B6N5P (R3) by PET-OMat-S (machine-learned potential) -> enthalpy of formation -0.78 eV/atom
C6Mg (P6/mmm) by optB88-vdW (remark: doubtful: it includes the strain energy of another functional's geometry) -> enthalpy of formation 0.22 eV/atom
B7N8Sc (Cm) by PET-OMAD-S+D3(BJ) (machine-learned potential) -> enthalpy of formation -1.21 eV/atom
GaN3Sc2 (P3m1), P3m1-ordered, unlike-pair fraction 17% by DFT-PBE -> enthalpy of formation -1.23 eV/atom
rocksalt lead telluride by DFT-PBEsol -> enthalpy of formation -0.38 eV/atom; vs observed: formation enthalpy = -70.8 kJ/mol, or -0.367 eV/atom (cubic)
Ca2AuGaO4 (P4/mmm) by MACE-MPA-0 (machine-learned potential) -> enthalpy of formation -1.83 eV/atom
AlGaIn4N6 (Cm) by DFT-PBEsol -> enthalpy of formation -0.31 eV/atom
C2N2Ti3V (Cm) by DFT-PBEsol -> enthalpy of formation -1.32 eV/atom
Ge11Sn5 (P3m1) by WC (remark: doubtful: it includes the strain energy of another functional's geometry) -> enthalpy of formation 0.06 eV/atom
AlGaInSb3 (P3m1) by DFT-PBE -> enthalpy of formation -0.14 eV/atom
As3In5P2 (Cm) by r²SCAN+D3(BJ) (remark: doubtful: it includes the strain energy of another functional's geometry) -> enthalpy of formation -0.36 eV/atom
barium disilicide (BaSi2) (P6/mmm) by DFT (LDA) -> enthalpy of formation -0.41 eV/atom; vs observed: BaSi2 (Pnma): formation enthalpy = -140 kJ/mol (powder, Knudsen effusion vapour pressures)